Calculated properties

We ran HSE06 on ScVO4 (Cmcm) and found that its cell length a is 5.659 Å, its length of lattice vector b is 8.472 Å and its c lattice constant is 6.538 Å.

We ran PET-OMAD-S (machine-learned potential) on Sr3Rh4Zn2 (C2/m, No. 12) and found that its heat of formation is -0.30 eV/atom.

In experiments on KTaO3 (perovskite, Pm-3m), the formation enthalpy is -1408 kJ/mol (powder, calorimetry). We ran r²SCAN+D3(BJ)-ATM on KTaO3 (C2/c, No. 15) (remark: doubtful: it includes the strain energy of another functional's geometry) and found that its heat of formation is -2.81 eV/atom.

We ran r2SCAN on Ge4Sn (C2/m) and found that its mass per unit volume is 5.413 g/cm³, its mean NN distance is 2.490 Å, its cell length a is 13.69 Å, its length of lattice vector b is 4.139 Å, its c lattice constant is 10.16 Å and its β (conventional cell) is 119.3 degrees.

When the (10-10) surface plane of Y3NiSn5 (P-62m, No. 189) (19.9 Å slab) is calculated with HSE06 (remark: doubtful: it includes the strain energy of another functional's geometry), the surface formation energy is 0.51 J/m^2.

We ran PET-OMAD-S (machine-learned potential) on KNa2GaH6 (Fm-3m, No. 225) and found that its highest phonon frequency at q = 0 for the cell used in the calculation is 1528 cm-1.

When AuCu4Zn4 (I4/mmm, No. 139) is calculated with HSE06, the heat of formation is -0.12 eV/atom.

When Hf(Ti) in Ti2SiAs3 (P-4m2, No. 115) (substituted fraction x = 1/8) is calculated with rSCAN, the density of electronic states g(E) within roughly 0.4 eV on either side of the Fermi level is 0.313 states/eV per atom.